Q: What does PET-MAD-S 1.6 (machine-learned potential) give for orthorhombic Hf1 Pd4 Zr1 (Cmmm, no. 65)?
A: The volume per atom is 17.0 Å^3/atom.

Q: What does DFT-r2SCAN give for monoclinic Au2 Ba2 Sn1 (C2/m, no. 12)?
A: The volume per atom is 30.5 Å^3/atom.

Task: estimate the DFT (LDA) result for monoclinic Li2 Na2 O4 Sn1 (C2/m, no. 12) (uniaxially strained by +1.5% along [100]).
Answer: volume per atom 11.7 Å^3/atom

Task: estimate the DFT (LDA) result for cubic Cs2 H6 K1 Rh1 (Fm-3m, no. 225).
Answer: volume per atom 15.9 Å^3/atom

Q: What does DFT-r2SCAN give for rhombohedral Ge5 Si3 (R3m, no. 160) (uniaxially strained by -1.2% along [11-20])?
A: The volume per atom is 21.5 Å^3/atom.

Q: What does r2SCAN+D3(BJ) give for trigonal Br6 Ge1 Rb1 Sc1 (P312, no. 149)?
A: The volume per atom is 35.3 Å^3/atom.

Q: What does DFT-HSE06 give for monoclinic Ca1 Y1 Zn1 (Cm, no. 8)?
A: The volume per atom is 28.9 Å^3/atom.

Task: estimate the DFT-r2SCAN result for hexagonal dihafnium sulfide (P63/mmc, no. 194).
Answer: volume per atom 19.4 Å^3/atom

Task: estimate the r2SCAN+D4 result for tetragonal Ag1 Al2 La1 Zn1 (I-4m2, no. 119).
Answer: volume per atom 20.6 Å^3/atom

Task: estimate the SevenNet-l3i5 (machine-learned potential) result for tetragonal Ba1 Hf1 O6 Pb2 (P4mm, no. 99) (remark: doubtful: it relaxed to a cell whose proportions differ from the given one's by over 8%).
Answer: volume per atom 16.3 Å^3/atom

Q: What does GFN1-xTB (tight binding) give for orthorhombic cobalt monosilicide (Pnma, no. 62) (remark: doubtful: it relaxed to a cell whose proportions differ from the given one's by over 8%)?
A: The volume per atom is 12.6 Å^3/atom.

Q: What does PET-MAD-S 1.6 (machine-learned potential) give for hexagonal In2 Rb1 Se4 Tl1 (P-6m2, no. 187)?
A: The volume per atom is 28.0 Å^3/atom.

Q: What does DFT-PBEsol give for famatinite Cu3SbS4 (+2.4% biaxial strain parallel to (100))?
A: The volume per atom is 19.2 Å^3/atom.
As measured, unstrained Cu3SbS4 (I-42m) has a volume of 19.55 Å³/atom (diffraction).

Task: estimate the DFT-HSE06 result for cubic Hg1 Rb2 Te1 (Fm-3m, no. 225).
Answer: volume per atom 41.2 Å^3/atom

Task: estimate the DFT-r2SCAN result for monoclinic As4 Ga3 In2 P1 (Cm, no. 8).
Answer: volume per atom 24.4 Å^3/atom

Q: What does DFT-r2SCAN give for orthorhombic Al2 As3 Ga2 P1 (Fmm2, no. 42)?
A: The volume per atom is 22.2 Å^3/atom.